Simulation summary

compound  symmetry  functional  result  observed
RhRb3Cl6  P-3m1, #164  PBEsol  elastic constant C44 4.21 GPa; Poisson's ratio (Hill average) 0.227; longitudinal speed of sound in a polycrystal 2.469 km/s; transverse speed of sound in a polycrystal 1.468 km/s; elastic Debye temperature 149.8 K  -
Au2Pd5Te  I4/mmm, #139  PET-OMAD-S (machine-learned potential)  elastic constant C44 59.69 GPa; Poisson's ratio (Hill average) 0.388; longitudinal speed of sound in a polycrystal 3.959 km/s; transverse speed of sound in a polycrystal 1.695 km/s; elastic Debye temperature 226.4 K  -
InZnCa  P-62m, #189  MACE-MPA-0 (machine-learned potential)  elastic constant C44 28.24 GPa; Poisson's ratio (Hill average) 0.264; longitudinal speed of sound in a polycrystal 3.544 km/s; transverse speed of sound in a polycrystal 2.007 km/s; elastic Debye temperature 229.1 K  -
RuMoNbC  P-6m2, #187  PET-MAD-S 1.6 (machine-learned potential)  elastic constant C44 64.31 GPa; Poisson's ratio (Hill average) 0.324; longitudinal speed of sound in a polycrystal 6.487 km/s; transverse speed of sound in a polycrystal 3.309 km/s; elastic Debye temperature 466.3 K  -
Zr4ScN5  I4/m, #87  PET-MAD-S 1.6 (machine-learned potential)  elastic constant C44 115.3 GPa; Poisson's ratio (Hill average) 0.229; longitudinal speed of sound in a polycrystal 7.830 km/s; transverse speed of sound in a polycrystal 4.644 km/s; elastic Debye temperature 669.5 K  -
Sn6V6Hf  P6/mmm, #191  PET-MAD-S 1.6 (machine-learned potential)  elastic constant C44 69.54 GPa; Poisson's ratio (Hill average) 0.228; longitudinal speed of sound in a polycrystal 5.031 km/s; transverse speed of sound in a polycrystal 2.986 km/s; elastic Debye temperature 375.9 K  -
IrFeCaP2  I-4m2, #119  PET-OMat-S (machine-learned potential)  elastic constant C44 70.35 GPa; Poisson's ratio (Hill average) 0.194; longitudinal speed of sound in a polycrystal 4.930 km/s; transverse speed of sound in a polycrystal 3.037 km/s; elastic Debye temperature 400.7 K  -
Sn3Ge2  R3m  PET-OMAD-S (machine-learned potential)  elastic constant C44 18.43 GPa; Poisson's ratio (Hill average) 0.297; Vickers hardness (empirical estimate) 3.243 GPa; longitudinal speed of sound in a polycrystal 3.649 km/s; transverse speed of sound in a polycrystal 1.959 km/s; elastic Debye temperature 210.2 K  -
Sn4AuNi  P4/mmm, #123  MACE-MPA-0 (machine-learned potential)  elastic constant C44 9.40 GPa; Poisson's ratio (Hill average) 0.395  -
Ga3Pd2Ca3Ge  P-62m, #189  PBEsol  elastic constant C44 38.51 GPa; Poisson's ratio (Hill average) 0.293; longitudinal speed of sound in a polycrystal 4.341 km/s; transverse speed of sound in a polycrystal 2.349 km/s; elastic Debye temperature 287.8 K  -
Nb2V3Fe  P63/mmc  PET-OMat-S (machine-learned potential)  elastic constant C44 72.68 GPa; Poisson's ratio (Hill average) 0.332; longitudinal speed of sound in a polycrystal 6.138 km/s; transverse speed of sound in a polycrystal 3.082 km/s; elastic Debye temperature 419.7 K  -
α-quartz silicon dioxide  P3_221, #154  r²SCAN  elastic constant C44 59.43 GPa; longitudinal speed of sound in a polycrystal 6.090 km/s; transverse speed of sound in a polycrystal 4.109 km/s; elastic Debye temperature 572.9 K  C44 = 57.9 GPa (α-quartz, 298 K, constant electric field), longitudinal speed of sound = 6.02 km/s (from the elastic constants, on a single crystal), transverse speed of sound = 4.09 km/s (295 K, Voigt-Reuss-Hill average of measured elastic constants), Debye temperature = 572 K (α, calorimetric, from low-temperature specific heat)
V2WSi2  P4/mbm  PET-OMAD-S (machine-learned potential)  elastic constant C44 124.0 GPa; Poisson's ratio (Hill average) 0.281; longitudinal speed of sound in a polycrystal 6.397 km/s; transverse speed of sound in a polycrystal 3.528 km/s; elastic Debye temperature 495.4 K  -
Sc2TiMnSi2  P-4m2  PET-OMat-S (machine-learned potential)  elastic constant C44 66.31 GPa; Poisson's ratio (Hill average) 0.287  -
Cu2AgCo3  P3m1, #156  PET-OMat-S (machine-learned potential)  elastic constant C44 45.77 GPa; Poisson's ratio (Hill average) 0.328; longitudinal speed of sound in a polycrystal 4.987 km/s; transverse speed of sound in a polycrystal 2.521 km/s; elastic Debye temperature 363.2 K  -
SnMgK2Te4  I-42m, #121  PET-OMat-S+D3(BJ) (machine-learned potential)  elastic constant C44 10.36 GPa; Poisson's ratio (Hill average) 0.250; longitudinal speed of sound in a polycrystal 2.843 km/s; transverse speed of sound in a polycrystal 1.641 km/s; elastic Debye temperature 169.4 K  -
ordered ZnSe0.6Te0.4  R3m, #160  Stillinger-Weber (force field)  elastic constant C44 23.58 GPa; Poisson's ratio (Hill average) 0.319; longitudinal speed of sound in a polycrystal 4.620 km/s; transverse speed of sound in a polycrystal 2.381 km/s; elastic Debye temperature 271.2 K  -
Sc4Rb3CsS8  R3m, #160  PBEsol  elastic constant C44 25.85 GPa; highest zone-centre vibration of the computed cell 325.7 cm⁻¹; energy of mixing from CsScS2 and RbScS2 in the R3m structure 3.630 meV/atom; Poisson's ratio (Hill average) 0.257; longitudinal speed of sound in a polycrystal 5.014 km/s; transverse speed of sound in a polycrystal 2.869 km/s  -
ZrMnZn4  F-43m  r²SCAN  elastic constant C44 64.41 GPa; largest spin moment on one atom 3.423 μB; orbital moment of the most magnetic element 0.010 μB; Poisson's ratio (Hill average) 0.236; longitudinal speed of sound in a polycrystal 4.924 km/s; transverse speed of sound in a polycrystal 2.896 km/s  -
MoRu7  P-6m2  PET-MAD-S 1.6 (machine-learned potential)  elastic constant C44 102.7 GPa; Poisson's ratio (Hill average) 0.295; longitudinal speed of sound in a polycrystal 5.779 km/s; transverse speed of sound in a polycrystal 3.116 km/s; elastic Debye temperature 432.0 K  -
TiNiCuAl  F-43m  PBEsol  elastic constant C44 109.0 GPa; Poisson's ratio (Hill average) 0.320; longitudinal speed of sound in a polycrystal 6.317 km/s; transverse speed of sound in a polycrystal 3.254 km/s; elastic Debye temperature 464.2 K  -
Cs2NaLiTe2  P-4m2  PBEsol  elastic constant C44 5.95 GPa; Poisson's ratio (Hill average) 0.294; longitudinal speed of sound in a polycrystal 2.595 km/s; transverse speed of sound in a polycrystal 1.403 km/s; elastic Debye temperature 140.2 K  -
Al2In3PSb4  R3m, #160  PET-MAD-S 1.6 (machine-learned potential)  elastic constant C44 20.16 GPa; Poisson's ratio (Hill average) 0.293; Vickers hardness (empirical estimate) 3.530 GPa; longitudinal speed of sound in a polycrystal 4.015 km/s; transverse speed of sound in a polycrystal 2.173 km/s; elastic Debye temperature 230.5 K  -
CsZnAs  P4/nmm  PBEsol  elastic constant C44 11.35 GPa; Poisson's ratio (Hill average) 0.184; longitudinal speed of sound in a polycrystal 2.633 km/s; transverse speed of sound in a polycrystal 1.639 km/s; elastic Debye temperature 177.9 K  -
Sc6Sb2P  P-62m  PET-OMat-S (machine-learned potential)  elastic constant C44 60.23 GPa; Poisson's ratio (Hill average) 0.245  -
AuMn4C2As  P-6m2, #187  MACE-MPA-0 (machine-learned potential)  elastic constant C44 30.31 GPa; Poisson's ratio (Hill average) 0.297; longitudinal speed of sound in a polycrystal 4.066 km/s; transverse speed of sound in a polycrystal 2.187 km/s; elastic Debye temperature 318.1 K  -
Ni3FeCo4  P-6m2, #187  SevenNet-l3i5 (machine-learned potential)  elastic constant C44 65.47 GPa; highest zone-centre vibration of the computed cell 296.9 cm⁻¹; energy of mixing from CoNi and CoFe in the P-6m2 structure 4.852 meV/atom; Poisson's ratio (Hill average) 0.326; longitudinal speed of sound in a polycrystal 5.672 km/s; transverse speed of sound in a polycrystal 2.881 km/s  -
MoHf2Ge2  P4/mbm, #127  PET-OMat-S (machine-learned potential)  elastic constant C44 112.2 GPa; Poisson's ratio (Hill average) 0.246; longitudinal speed of sound in a polycrystal 5.012 km/s; transverse speed of sound in a polycrystal 2.907 km/s; elastic Debye temperature 369.4 K  -
CdTlSbCl6  P312, #149  PET-OMat-S (machine-learned potential)  elastic constant C44 4.79 GPa; Poisson's ratio (Hill average) 0.358; longitudinal speed of sound in a polycrystal 2.417 km/s; transverse speed of sound in a polycrystal 1.138 km/s; elastic Debye temperature 118.6 K  -
Ba4Cd4P4Br3Cl  R3m  PET-MAD-S 1.6+D3(BJ) (machine-learned potential)  elastic constant C44 1.99 GPa; highest zone-centre vibration of the computed cell 286.1 cm⁻¹; energy of mixing from BaCdPCl and BaCdPBr in the R3m structure 1.065 meV/atom; Poisson's ratio (Hill average) 0.381  -
Mg3La3Pd2In  P-62m  SevenNet-l3i5 (machine-learned potential)  elastic constant C44 15.82 GPa; Poisson's ratio (Hill average) 0.391; longitudinal speed of sound in a polycrystal 3.481 km/s; transverse speed of sound in a polycrystal 1.473 km/s; elastic Debye temperature 168.2 K  -
GaCu3Mg2  P6_3/mmc, #194  PET-OMat-S (machine-learned potential)  elastic constant C44 42.77 GPa; Poisson's ratio (Hill average) 0.263  -